DFT results

crystal	space group	case	method	remark	atomic volume [Å³ per atom]	experiment
SnAg<sub>2</sub>Mg	P4/mmm	-	BEEF-vdW	-	20.7	-
CuZn<sub>3</sub>	P6<sub>3</sub>/mmc	-	r2SCAN+rVV10	-	13.1	-
rock salt CaO	-	+1% (110) biaxial strain	PBEsol0	-	13.7	unstrained CaO (Fm-3m): volume = 13.97 Å³/atom (293 K, diffraction)
MgBaSi	P4/nmm	-	AM05	-	27.4	volume = 27.88 Å³/atom (diffraction)
Ba<sub>2</sub>SH<sub>2</sub>	P-3m1	-	HSE06	-	25.7	-
AlInCu<sub>2</sub>Se<sub>4</sub>	I-4	+1.5% (001) biaxial strain	PBEsol	-	22.9	-
Al<sub>2</sub>In<sub>2</sub>P<sub>3</sub>As	Amm2	-	PET-OMat-S (machine-learned potential)	-	24.1	-
KCuO	I4/mmm	-	r²SCAN	-	19.5	volume = 19.82 Å³/atom (diffraction)
L10 PtV	-	-1% (001) biaxial strain	PET-OMat-S (machine-learned potential)	-	14.1	unstrained PtV (P4/mmm): volume = 14.08 Å³/atom (diffraction)
NiPdAs	P-62m	-	HSE06	-	13.5	-
hexagonal CoMnGe	P6<sub>3</sub>/mmc	-	PET-OMat-S (machine-learned potential)	-	12.3	-
rutile-type ZrO2	P42/mnm	-	PET-OMat-S (machine-learned potential)	-	13.1	ZrO2 (P21/c): volume = 11.73 Å³/atom (298 K, diffraction)
W<sub>2</sub>N	Pnnm	-	r²SCAN	-	12.2	-
Lu2BiTe	C2/m	-	r²SCAN	-	28.6	-
HfCdN<sub>2</sub>	R-3m	-	HSE06	-	12.6	-
Ca4S3Se	Pm-3m	-	r²SCAN	-	24.0	-
rock salt ZrN	Fm-3m	+3% (111) biaxial strain	r²SCAN	-	12.5	unstrained ZrN (Fm-3m): volume = 11.99 Å³/atom (diffraction)
Fe<sub>2</sub>ErSi<sub>2</sub>	I4/mmm	-1% (001) biaxial strain	r²SCAN	doubtful: it relaxed to a cell whose proportions differ from the given one's by over 8%	15.3	-
tetragonal SiS<sub>2</sub>	I-42d	uniaxial [001] strain of -1.5%	PBEsol	-	21.6	unstrained SiS2 (I-42d): volume = 21.34 Å³/atom (diffraction)
AlFeCo<sub>2</sub>	Fm-3m	uniaxial [001] strain of -3.6%	r²SCAN	-	11.2	-
PtZrHfSe<sub>6</sub>	P3m1	-	r2SCAN+rVV10	-	24.1	-
KNa2BiBr6	R3	-0.8% biaxial strain in the (0001) plane	MACE-MPA-0 (machine-learned potential)	-	35.3	-
Ca3Zn2Ga	P4/mmm	+1% biaxial strain in the (100) plane	WC	-	23.7	-
TiSiO<sub>4</sub>	Pnc2	-	r²SCAN	-	8.9	-
L10 AuCu	P4/mmm	-1% uniaxial strain along [100]	r²SCAN	-	14.5	unstrained AuCu (P4/mmm): volume = 14.39 Å³/atom (diffraction)
TeSnO<sub>4</sub>	P2<sub>1</sub>3	-	CHGNet 0.3.0 (machine-learned potential)	-	17.0	-
Cr2MoSi	Ama2	-	HSE12s+SOC	-	12.1	-
ZnSr<sub>3</sub>	P4/mmm	-	r2SCAN+SOC	-	41.9	-
bct Sn	I4/mmm	-	GFN1-xTB (tight binding)	-	19.8	volume = 29.51 Å³/atom (diffraction)
Li<sub>2</sub>NaF<sub>3</sub>	Immm	-	mBEEF	-	9.7	-
CuRu<sub>2</sub>Hf<sub>3</sub>	P4/mmm	-	r2SCAN+rVV10	-	16.7	-
AlRu<sub>7</sub>	Fm-3m	-	r²SCAN	-	13.6	-